* Co2NI (No. 156): MACE-MPA-0 (machine-learned potential) formation energy 0.3 eV per atom
* YSc2AlN4 (Cccm): r2SCAN density 4.663 g/cm³, mean distance to the nearest neighbour 2.193 Å, lattice constant a 6.449 Å, lattice constant b 8.970 Å, lattice constant c 6.447 Å
* MgCoO2 (No. 31): r2SCAN (remark: not the ground state) calculated band gap 0.9 eV
* ordered KI0.5Br0.5 (No. 123): RPBE mean electron effective mass 0.40 electron masses
* NaCl-type aluminum antimonide: WC formation energy 0.0 eV per atom [experimental value: AlSb (F-43m): formation enthalpy = -50.4 kJ/mol, or -0.261 eV per atom]
* ordered GaTe0.75Se0.25 (No. 156): PBE+D3(BJ) volume 29 Å³ per atom
* 3C-silicon carbide (No. 216), pressurized to 6 GPa: B3PW91 calculated smallest direct gap 6.228 eV [experimental value: SiC (3C, F-43m) at ambient pressure: smallest direct gap = 5.8 eV (X5v-X1c critical point transition, assigned with band calculation, reflectivity)]
* Ba3SrZr2O8 (No. 38), uniaxial strain ε = -1.5% along [001]: PBE energy relative to the unstrained cell 1.951 meV/atom, uniaxial stress, positive in tension -2.464 GPa
* H2CdO2 (P-3m1): vdW-DF-C09 bulk modulus 62 GPa [experimental value: bulk modulus = 37.6 GPa (powder, 300 K, X-ray diffraction in a diamond anvil cell)]
* K2TaNbO6 (No. 99), uniaxial strain ε = -1.5% along [100]: HSE06@PBE calculated smallest direct gap 4.330 eV
* Co4HfVSi4 (No. 65): PET-OMat-S (machine-learned potential) shear modulus (Hill average) 84.66 GPa, Young's modulus (Hill average) 220.0 GPa, Poisson's ratio (Hill average) 0.299, longitudinal speed of sound in a polycrystal 6.319 km/s, transverse speed of sound in a polycrystal 3.381 km/s, elastic Debye temperature 478.8 K
* LaInSc2O6 (No. 155): MACE-MPA-0 (machine-learned potential) (remark: without LO-TO splitting) highest zone-center phonon frequency 640 cm⁻¹
* Cd5ZnS3Se3 (No. 156), under biaxial strain of +1% in the (0001) plane: r2SCAN strain normal to the (0001) plane -0.867 %
* Y2ScInN4 (No. 10), under biaxial strain of -0.5% in the (010) plane: PBEsol energy relative to the unstrained cell 0.834 meV/atom, mean in-plane stress, positive in tension -1.899 GPa
* TlBiI4 (Cmmm): PBE hole mass (harmonic mean over directions) 0.414 m_e
* Bi2SSeTe (No. 160), under biaxial strain of -1% in the (0001) plane: SevenNet-l3i5+D3(BJ) (machine-learned potential) energy relative to the unstrained cell 1.110 meV/atom, mean in-plane stress, positive in tension -0.621 GPa